First-principles data

CoPtFe6 in No. 123, +3% biaxial strain parallel to (110) by PBEsol -> magnetic moment 2.3 μB/atom
Pd3FeZr2 in No. 166 by optB88-vdW -> magnetic moment 0.3 μB/atom
Fe3Y in No. 166, uniaxial strain ε = +1.5% along [0001] by r2SCAN -> magnetic moment 1.6 μB/atom [measured: unstrained Fe3Y (R-3m): net moment 1.22 μB/atom (at a low temperature)]
VS2, nanosheet, lattice fixed to that of TaS2 by PBE -> magnetic moment 0.3 μB/atom
CoNiAl2 in P2/m by r2SCAN -> magnetic moment 0.3 μB/atom
MgNiO2 in C2/m by r²SCAN+rVV10 -> magnetic moment 0.5 μB/atom
FeVC in No. 156, under 8 GPa by r2SCAN -> magnetic moment 0.7 μB/atom
CrPdO2 in No. 12, uniaxial strain ε = -1.5% along [010] by HSE03 -> magnetic moment 0.0 μB/atom